DFT results

## MnFeNi<sub>2</sub> (Pmmm)
PBE results
lattice parameter along the a axis: 2.626 angstrom
b-axis length: 3.431 angstrom
lattice parameter c: 5.256 angstrom
crystal density: 8.001 g/cm3
average distance from each atom to its closest neighbor: 2.522 angstrom
shortest Mn–neighbor distance in the first coordination shell: 2.542 angstrom

## sodium iodide (Fm-3m)
PBEsol results
volume per atom: 32.8 Å3/atom
experiment: volume 33.90 Å³/atom (diffraction)

## 19H-carborundum (P3m1), +4.5% uniaxial strain along [0001]
PBEsol results
remark: doubtful
E<sub>strain</sub>: 32.74 meV atom⁻¹

## GdRu<sub>3</sub>Pt<sub>3</sub>As<sub>4</sub> (P-6m2)
PBE+U results
magnetization M: 0.00 Bohr magnetons per atom

## HgP<sub>2</sub> (P2<sub>1</sub>/c), on the lattice of ZnP2
r2SCAN results
hole effective mass (harmonic mean over directions): 0.357 m_e

## TaNbCr<sub>4</sub> (F-43m)
LDA results
density of states within about 0.2 eV of the Fermi energy: 1.054 states/eV per atom

## MgZnTi<sub>2</sub>O<sub>6</sub> (R3), on the lattice of MgZnHf2O6
mBJ results
theoretical E<sub>g</sub>: 3.90 eV

## AgCuIn<sub>2</sub> (P3m1)
LDA results
density of states within about 0.2 eV of the Fermi energy: 0.357 states/eV per atom
mean Fermi velocity ⟨v<sub>F</sub>⟩: 9.024 10⁵ m/s

## Bi<sub>4</sub>Se<sub>3</sub>S<sub>3</sub>, 2D sheet
PBEsol results
average distance from each atom to its closest neighbor: 2.668 angstrom
distance between the outermost atomic planes: 3.396 angstrom
lattice parameter along the a axis: 4.046 angstrom
b-axis length: 11.97 angstrom
mean distance between the bismuth site and the 3 closest atoms: 2.781 angstrom

## h-boron nitride, +0.8% uniaxial strain along [11-20]
GFN1-xTB (tight binding) results
average electron effective mass: 0.72 m_e

## Ag2AlInTe4 (I-4), +1.6% biaxial strain in the (001) plane
PET-MAD-S 1.6 (machine-learned potential) results
volume per atom: 32.6 Å3/atom

## Zn<sub>2</sub>HfPbO<sub>6</sub> (R3)
HSE06@PBE results
theoretical E<sub>g</sub>: 3.03 eV

## In<sub>3</sub>AlP<sub>4</sub> (Cm), -1.6% uniaxial strain along [001]
r2SCAN results
lattice parameter along the a axis: 13.63 angstrom
b-axis length: 4.118 angstrom
lattice parameter c: 6.983 angstrom
crystal density: 4.266 g/cm3
average distance from each atom to its closest neighbor: 2.451 angstrom
shortest Al–neighbor distance in the first coordination shell: 2.364 angstrom

## WMoO<sub>6</sub> (Pmm2)
MS2 results
remark: doubtful
average electron effective mass: 0.24 m_e

## LiCoPO4 (Pnma), +1.5% uniaxial strain along [010]
LDA results
theoretical E<sub>g</sub>: 0.00 eV
experiment: unstrained LiCoPO4 (Pnma): optical gap 4.6 eV (powder, main absorption edge in diffuse reflectance)

## Cs2Zn3N2Te (P6/mmm)
SevenNet-l3i5 (machine-learned potential) results
E<sub>f</sub>: -0.14 eV/atom

## cubic perovskite barium metastannate, started as P4mm
MACE-MPA-0 (machine-learned potential) results
E<sub>f</sub>: -2.33 eV/atom

## WMoS<sub>4</sub> (P-3m1)
vdW-DF-cx results
volume per atom: 17.7 Å3/atom

## MgCd2Zn3O6 (Cm)
mBJ results
average electron effective mass: 0.35 m_e

## orthorhombic perovskite TiFeO<sub>3</sub>, +2% biaxial strain in the (100) plane
SevenNet-l3i5 (machine-learned potential) results
remark: not the ground state
volume per atom: 10.6 Å3/atom
experiment: unstrained TiFeO3 (R-3): volume 10.53 Å³/atom (diffraction)

## GaAl<sub>2</sub>B<sub>3</sub>N<sub>6</sub> (Cm)
vdW-DF-C09 results
theoretical E<sub>g</sub>^dir: 2.121 eV

## Hf<sub>2</sub>S<sub>3</sub>O (P2<sub>1</sub>), +2.4% biaxial strain in the (001) plane
PBE results
average electron effective mass: 0.93 m_e

## Ba<sub>2</sub>ZrTiO<sub>6</sub> (Fm-3m), +3% biaxial strain in the (001) plane
PBE results
E<sub>strain</sub>: 21.91 meV atom⁻¹
⟨σ<sub>∥</sub>⟩ (tension positive): 8.120 GPa

## Zn2SSe (R-3m)
PBEsol results
crystal density: 5.883 g/cm3
average distance from each atom to its closest neighbor: 2.553 angstrom
lattice parameter along the a axis: 3.628 angstrom
lattice parameter c: 17.96 angstrom
mean distance between the zinc site and the 6 closest atoms: 2.575 angstrom

## Ba2CaWS6 (I4/m), +3% biaxial strain in the (100) plane
vdW-DF2 results
volume per atom: 27.9 Å3/atom

## titanium(II) bromide, 2D sheet, +2.4% uniaxial strain along a shortest lattice vector
r2SCAN+rVV10 results
remark: doubtful: the gap is so narrow that the bands may be inverted
hole effective mass (harmonic mean over directions): 2.241 m_e

## WMo<sub>2</sub>S<sub>4</sub>Se<sub>2</sub> (P3m1), +2.25% uniaxial strain along [1-100], other dimensions held
GFN1-xTB (tight binding) results
remark: doubtful: it relaxed to a cell whose proportions differ from the given one's by over 8%
hole effective mass (harmonic mean over directions): 0.704 m_e
E<sub>strain</sub>: 4.364 meV atom⁻¹
uniaxial tensile stress (negative in compression): 3.370 GPa

## KCaHfNbO<sub>6</sub> (F-43m)
MACE-MPA-0 (machine-learned potential) results
E<sub>f</sub>: -3.02 eV/atom

## InGaN2 (P3m1), P3m1 order with 25% unlike pairs
LDA results
lattice parameter along the a axis: 3.324 angstrom
lattice parameter c: 10.92 angstrom
crystal density: 6.754 g/cm3
average distance from each atom to its closest neighbor: 1.993 angstrom

## Zr6NbN7 (R-3m), -1% biaxial strain in the (0001) plane
BLYP results
density of states within about 0.4 eV of the Fermi energy: 0.337 states/eV per atom

## rocksalt niobium(IV) carbide
PBE results
remark: doubtful: differences from other cells or methods may come from unequal k-meshes, smearings or other settings
E<sub>f</sub>: -0.59 eV/atom
experiment: formation enthalpy -140.6 kJ/mol (face-centred cubic)

## Co<sub>2</sub>Pd (P-3m1), -2% biaxial strain in the (0001) plane
PBEsol results
strain along the (0001) plane normal: 1.361 %